{"formula": "NaCaP", "sg": "F-43m, #216", "xc": "PET-OMat-S+D3(BJ) (machine-learned potential)", "lowest optical phonon frequency at Γ (imaginary shown as negative) [1/cm]": 204.9}
{"formula": "BaTa2As2O11", "sg": "R-3m, #166", "xc": "LDA", "computed minimum direct band gap [eV]": 2.592}
{"formula": "AgNa2YCl6", "sg": "R3", "xc": "LDA", "electron band mass [m_0]": 0.97}
{"formula": "Sc2TiRh3", "sg": "Cmmm, #65", "xc": "PBEsol", "density of states within about 0.2 eV of the Fermi energy [states/eV per atom]": 0.735}
{"formula": "CdAlAsSe", "sg": "R3m, #160", "case": "biaxially strained by -3% in the (0001) plane", "xc": "r2SCAN", "(0001) out-of-plane strain [%]": 1.901}
{"formula": "Al5PSb4", "sg": "I-4", "xc": "LMBJ", "computed VBM–CBM gap [eV]": 1.78}
{"formula": "Rb2LiAgThO4", "sg": "Cm, #8", "xc": "r2SCAN+D3(BJ)", "electron band mass [m_0]": 0.73}
{"formula": "Ba2CaGeTe4", "sg": "P2/m, #10", "case": "fixed Ba2CaSnTe4 cell", "xc": "HSE06", "computed VBM–CBM gap [eV]": 2.27}
{"formula": "Cd3Sc3As3SeS2", "sg": "Cm, #8", "xc": "r2SCAN+D3(BJ)", "remark": "doubtful", "harmonic mean of the directional hole effective masses [m_0]": 1.690}
{"formula": "Ti5Rh4Al", "sg": "P4/mmm, #123", "xc": "vdW-DF", "density of states within about 0.2 eV of the Fermi energy [states/eV per atom]": 1.185}
{"formula": "MgYPdAg", "sg": "F-43m, #216", "xc": "PET-OMAD-S (machine-learned potential)", "average volume per atom [Å³/atom]": 19.4}
{"formula": "SnSi6C7", "sg": "R3m, #160", "xc": "PET-OMAD-S (machine-learned potential)", "Hill shear modulus [GPa]": 149.0, "Hill Young's modulus EH [GPa]": 357.1, "elastic tensor component C11 [GPa]": 418.3, "elastic tensor component C12 [GPa]": 109.1, "elastic tensor component C13 [GPa]": 58.69, "elastic tensor component C33 [GPa]": 487.7}
{"formula": "Zn2Co2N", "sg": "P4/mmm, #123", "xc": "r2SCAN", "mass density [g/cm³]": 7.907, "mean nearest-neighbour distance [Å]": 2.044, "average distance d_avg from Co to the 2 nearest atoms [Å]": 1.867, "average distance d_avg from Zn to the 2 nearest atoms [Å]": 2.309}
{"formula": "Ba2SrMgO", "sg": "P4/mmm, #123", "xc": "LAK", "density of states within about 0.4 eV of the Fermi energy [states/eV per atom]": 0.738}
{"formula": "L21 MnPd2In", "case": "at 10 GPa", "xc": "PBEsol+DMFT", "computed VBM–CBM gap [eV]": 0.00}
{"formula": "L21 Co2FeAl", "case": "uniaxial strain ε = -1.5% along [111]", "xc": "optB88-vdW", "average volume per atom [Å³/atom]": 11.4}
{"formula": "ordered InAs0.6Sb0.4", "sg": "I-4m2, #119", "experiment": "InAs0.6Sb0.4 (random alloy without CuPt ordering, F-43m): band gap = 0.12 eV (film, 13 K, photoluminescence)", "xc": "revPBE0", "computed VBM–CBM gap [eV]": 0.62}
{"formula": "Cu2CdSiSe4", "sg": "Pmn21", "case": "+2% uniaxial strain along [010]", "xc": "HSE06", "computed minimum direct band gap [eV]": 1.579, "strain energy Es [meV atom⁻¹]": 1.808, "stress along the uniaxial loading direction (positive for tension) [GPa]": 1.273}
{"formula": "Sr4AsI5", "sg": "C2/m, #12", "xc": "PBEsol", "remark": "without LO-TO splitting", "highest Γ-point phonon frequency [1/cm]": 157}
{"formula": "AlIn3Te4", "sg": "I422", "xc": "HISS", "computed VBM–CBM gap [eV]": 0.31}
{"formula": "LiAgGa2Se4", "sg": "I-4, #82", "xc": "HSE06", "harmonic mean of the directional hole effective masses [m_0]": 0.477, "Hill shear modulus [GPa]": 19.78, "Hill Young's modulus EH [GPa]": 51.87, "highest Γ-point phonon frequency of the simulation cell [1/cm]": 318.1, "ΔE_mix vs. I-42d AgGaSe2 and I-42d LiGaSe2 [meV atom⁻¹]": -1.299, "Poisson's ratio from the Hill-averaged bulk and shear moduli": 0.311}
{"formula": "Sn4ZrS5Se5", "sg": "P3m1, #156", "xc": "rVV10", "average volume per atom [Å³/atom]": 25.1}
{"formula": "Ba2CaWO6", "sg": "I4/m, #87", "xc": "r2SCAN", "remark": "doubtful: two programs disagree under PBEsol", "linear thermal expansion coefficient parallel to the c axis at 300 K [10⁻⁶/K]": -1.734}
{"formula": "Ge6SSeTe4", "sg": "P3m1, #156", "case": "biaxially strained by -2% in the (0001) plane", "xc": "HSE06", "computed VBM–CBM gap [eV]": 0.29}